Formula	Symmetry	Functional	Remark	Average volume per atom [Å³/atom]	observed
Ge2N2O	Cmc21	MACE-MPA-0+D3(BJ) (machine-learned potential)	-	13.8	volume 13.68 Å³/atom (diffraction)
HfTi2C3	Immm, no. 71	SevenNet-0 (machine-learned potential)	-	11.1	-
SrPbTi2O6	Fm-3m	RPBE	-	12.7	-
Sn2SeS	P4/mmm, no. 123	DFT (PBEsol)	-	24.9	-
CoPt2NiSi2	R3m, no. 160	DFT (PBE)	-	13.9	-
TaNbSe8	P422, no. 89	PET-OMAD-S (machine-learned potential)	-	22.0	-
tetragonal SiS2	I-42d	SevenNet-0 (machine-learned potential)	-	23.2	volume 21.34 Å³/atom (diffraction)
cubic BaSnO3	Pm-3m	MACE-MPA-0 (machine-learned potential)	-	14.6	volume 13.87 Å³/atom (diffraction)
YSc2AlN4	Pmmm, no. 47	MACE-MPA-0 (machine-learned potential)	-	11.7	-
Mg3ZnS4	P4/mmm, no. 123	DFT-LDA	-	16.5	-
Sc3AlN4	R-3m, no. 166	r²SCAN+D3(BJ)-ATM	-	10.5	-
Ge2NBr	Pmn21, no. 31	rev-vdW-DF2	-	19.3	-
Pb6Se2STe3	Cm, no. 8	DFT (r2SCAN)	-	31.6	-
Ba3As2O8	R-3m, no. 166	DFT (PBEsol)	-	15.5	volume 15.63 Å³/atom (diffraction)
aluminum arsenide	-	DFT (PBEsol)	-	22.8	volume 22.67 Å³/atom (diffraction)
MgPb	Pmma, no. 51	EAM (force field)	doubtful: it relaxed to a cell whose proportions differ from the given one's by over 8%	25.7	-
InGa2Al3As5P	Cm, no. 8	GFN1-xTB (tight binding)	-	22.8	-
HfTiGe2Si2	F222, no. 22	DFT (PBEsol)	-	15.6	-
Ga2Al2Sb3P	P3m1	DFT (PBEsol)	-	26.6	-
ScLuO3	C2/m, no. 12	DFT (PBE)	-	12.3	-
cubic Laves phase ScAl2	-	DFT (r2SCAN)	-	18.0	-
BaCd2P2	P-3m1, no. 164	DFT (r2SCAN)	-	25.8	-
Ga2In6SbAs7	Amm2	PET-OMat-S+D3(BJ) (machine-learned potential)	-	27.9	-
PdSeS	Pca21, no. 29	DFT (PBEsol)	-	20.1	-
vanadium	Im-3m, no. 229	DFT (PBE)	-	13.5	volume 13.94 Å³/atom (diffraction)
SrGaGeH	P3m1, no. 156	PW91	-	19.8	-
Bi4Se3S2Te	Cm	PET-OMat-S+D3(BJ) (machine-learned potential)	-	28.4	-
Zn2CdO3	Cmc21, no. 36	SevenNet-l3i5 (machine-learned potential)	-	13.8	-
Cd5SSe4	R3m	SevenNet-l3i5 (machine-learned potential)	-	29.2	-
TaMo3N4	C2/m, no. 12	DFT (PBEsol)	-	10.0	-
HfSiO4	P21/c	SevenNet-l3i5 (machine-learned potential)	-	10.1	HfSiO4 (I41/amd): volume 10.73 Å³/atom (diffraction)
LaSc3Ge4Si4	C222, no. 21	PET-OMAD-S (machine-learned potential)	-	19.1	-